Sr3Mg4Si4 [Immm] by DFT-r2SCAN → shear modulus G 43 GPa, Young's modulus 100 GPa
Lu4GaS3 [I4/mmm] by r2SCAN+rVV10 → E_f -1.82 eV atom⁻¹
Al4Si [I4/m, no. 87], Cu_i by DFT-r2SCAN → lattice volume expansion due to a single copper interstitial 27.8 Å3, difference in total cell magnetic moment (with minus without one interstitial Cu atom) 0.00 μB
CaAuBi [P63mc, no. 186] by r2SCAN+rVV10 → mean atomic volume 25.7 A^3/atom [experimental value: CaAuBi (F-43m): volume 26.80 Å³/atom (diffraction)]